formula & space group & case & lab value & method & remark & result \\
\hline
4H-Ag & P63/mmc & +1.5% uniaxial strain along [1-100] & - & r²SCAN & - & DOS within ~0.2 eV of E$_{F}$ 0.259 states/eV per atom; average Fermi velocity 14.27 10⁵ m/s \\
ordered Zr$_{0.5}$Ti$_{0.5}$N & R$\bar{3}$m & - & - & revPBE & - & DOS within ~0.2 eV of E$_{F}$ 0.414 states/eV per atom; average Fermi velocity 6.491 10⁵ m/s \\
TiAl3 & C2/m & - & - & r²SCAN & - & DOS within ~0.2 eV of E$_{F}$ 0.497 states/eV per atom \\
CsCl-type CoSi & Pm-3m & +3.6% biaxial strain in the (111) plane, other dimensions held & - & GGA-PBE & - & DOS within ~0.2 eV of E$_{F}$ 0.792 states/eV per atom; average Fermi velocity 2.561 10⁵ m/s; spin polarization near E$_{F}$ -56.59 %; largest single-site spin moment (m$_{max}$) 0.684 μB; strain-induced change in total energy 34.54 meV atom⁻¹; half-trace of the in-plane stress tensor (compression negative) 13.37 GPa \\
V2MoReS8 & - & sheet, +4.5% uniaxial strain in its plane, at right angles to a shortest lattice vector, other dimensions held & - & GGA-PBE & - & DOS within ~0.2 eV of E$_{F}$ 0.313 states/eV per atom; strain-induced change in total energy 18.72 meV atom⁻¹; uniaxial stress as force per unit width (positive for tension) 4.688 N/m \\
palladium & - & - & shear modulus 43.44 GPa (fcc (A1)), Young's modulus 123 GPa (polycrystal, conventional grain size), C11 234.1 GPa (0 K, low-temperature limit), C12 176 GPa (cubic, single crystal) & r²SCAN & - & DOS within ~0.2 eV of E$_{F}$ 2.059 states/eV per atom; average Fermi velocity 2.914 10⁵ m/s; Hill-averaged shear modulus G$_{H}$ 39.66 GPa; VRH-averaged elastic modulus E 111.1 GPa; elastic tensor component C$_{11}$ 214.2 GPa; elastic tensor component C$_{12}$ 171.3 GPa \\
Mg$_{3}$SnO$_{4}$ & Pm$\bar{3}$m & - & - & GGA-PBE & - & DOS within ~0.2 eV of E$_{F}$ 0.068 states/eV per atom \\
MnBN$_{2}$ & P$\bar{3}$m1 & at a pressure of 8 GPa & - & DFT-LDA & - & DOS within ~0.2 eV of E$_{F}$ 0.543 states/eV per atom \\
Li2NbOsO6 & R-3 & - & - & GGA-PBEsol & - & DOS within ~0.2 eV of E$_{F}$ 0.464 states/eV per atom; spin polarization near E$_{F}$ 45.06 % \\
TiSeTe & P$\bar{6}$m2 & constrained to the MoSeTe lattice & - & r2SCAN+rVV10 & - & DOS within ~0.2 eV of E$_{F}$ 0.587 states/eV per atom \\
Ti$_{3}$Ni$_{3}$Al$_{2}$ & Pm & - & - & r2SCAN+rVV10 & - & DOS within ~0.2 eV of E$_{F}$ 0.821 states/eV per atom \\
HfTaC$_{2}$ & P4/mmm & - & HfTaC2 (alloy, Fm-3m): Young's modulus 549 GPa (95.7% dense) & GGA-PBEsol & - & DOS within ~0.2 eV of E$_{F}$ 0.268 states/eV per atom; average Fermi velocity 7.978 10⁵ m/s; Hill-averaged shear modulus G$_{H}$ 222.8 GPa; VRH-averaged elastic modulus E 536.1 GPa; elastic tensor component C$_{11}$ 577.8 GPa; elastic tensor component C$_{12}$ 206.7 GPa \\
Ru$_{3}$Rh & P$\bar{6}$m2 & -1% (0001) biaxial strain & - & GGA-PBEsol & - & DOS within ~0.2 eV of E$_{F}$ 0.832 states/eV per atom; average Fermi velocity 5.547 10⁵ m/s; strain-induced change in total energy 5.890 meV atom⁻¹; half-trace of the in-plane stress tensor (compression negative) -7.273 GPa \\
zinc selenide & Fm$\bar{3}$m & - & - & PBE+D3(BJ) & doubtful & DOS within ~0.2 eV of E$_{F}$ 0.282 states/eV per atom \\
Ti$_{2}$CoAl & P4/mmm & - & - & GGA-PBEsol & - & DOS within ~0.2 eV of E$_{F}$ 1.211 states/eV per atom; average Fermi velocity 1.796 10⁵ m/s; spin polarization near E$_{F}$ 6.74 %; largest single-site spin moment (m$_{max}$) 0.265 μB \\
CdFePBr & - & sheet & - & DFT-LDA & not the ground state & DOS within ~0.2 eV of E$_{F}$ 0.516 states/eV per atom; spin polarization near E$_{F}$ -63.14 %; largest single-site spin moment (m$_{max}$) 2.859 μB \\